DFT results

Task: estimate the r²SCAN result for silver boride (Ag₃B₂) (space group P3̄).
Answer: mean atomic volume 13.2 A^3/atom

Q: What does r²SCAN+rVV10 give for IrO(AsO4) (space group Pnna)?
A: The mean atomic volume is 15.6 A^3/atom.

Q: What does r²SCAN give for D019 WCo3 (space group P63/mmc)?
A: The mean atomic volume is 11.5 A^3/atom.
Experimentally, it has a volume of 11.69 Å³/atom (diffraction).

Q: What does r²SCAN give for Ba2CuCoN2 (space group P42/mnm)?
A: The mean atomic volume is 19.3 A^3/atom.